| Crystal | Space group | Case | Functional | Remark | Result | experiment |
|---|---|---|---|---|---|---|
| RuCo₃Si₈ | R-3m | - | GFN1-xTB (tight binding) | - | volume 14 Å³/atom | - |
| Sc₃Al₂InN₆ | C2/m | - | LDA | - | calculated band gap 0.7 eV | - |
| Sn₅C₃ | P-43m | - | GGA-PBEsol | without LO-TO splitting | top optical phonon 475 cm-1 | - |
| alpha-CdSO₄ | - | - | AM05 | - | lowest optical phonon at the zone centre (negative if imaginary) 58.92 cm⁻¹ | - |
| HfZr₂S₆ | - | 2D sheet, uniaxial strain of +3% in the sheet plane, transverse to the shortest primitive vector, no Poisson relaxation | GGA-PBE | - | ionization energy 6.4 eV | - |
| InGaSe₂ | P6₃mc | ε_biax = -1.5% in the (0001) plane | PBE+D3(BJ) | - | calculated smallest direct gap 0.750 eV | - |
| Ge3Sn3N8 | C2 | - | PET-OMat-S (machine-learned potential) | - | shear modulus (Hill average) 66.46 GPa; Young's modulus (Hill average) 169.3 GPa; Poisson's ratio (Hill average) 0.274; Vickers hardness (empirical estimate) 10.04 GPa; longitudinal speed of sound in a polycrystal 5.946 km/s; transverse speed of sound in a polycrystal 3.319 km/s | - |
| MgZn₅O₆ | P3m1 | ε_biax = +1% in the (0001) plane | CHGNet 0.3.0+D3(BJ) (machine-learned potential) | - | volume 12 Å³/atom | - |
| CrPS₄ | - | 2D sheet | PBE+U | - | ionization energy 5.9 eV | - |
| WCrO₆ | I4/mmm | under an applied pressure of 7.5 GPa | GGA-PBEsol | doubtful | volume 12 Å³/atom | - |
| In₄PAs₃ | Cm | - | r²SCAN | - | mean electron mass 0.03 m_e | - |
| Li₂TaNbO₆ | R-3 | - | PET-OMat-S (machine-learned potential) | - | lowest optical phonon at the zone centre (negative if imaginary) -110.4 cm⁻¹ | - |
| SrNbO₃ | Imma | - | GGA-PBEsol | - | energy of formation -3.0 eV/atom | - |
| Ba₃HfTi₂O₉ | P4/mmm | +4.5% [100]/[001] shear strain | HSE | - | calculated smallest direct gap 3.118 eV | - |
| alpha-Ta₅Si₃ | - | ε_biax = -1% in the (110) plane | PET-MAD-S 1.6 (machine-learned potential) | - | volume 16 Å³/atom | unstrained Ta5Si3 (I4/mcm): volume 15.76 Å³/atom (diffraction) |
| TiNb₂N₃ | C2/m | ε_biax = -3.6% in the (001) plane | PET-OMat-S (machine-learned potential) | - | volume 10 Å³/atom | - |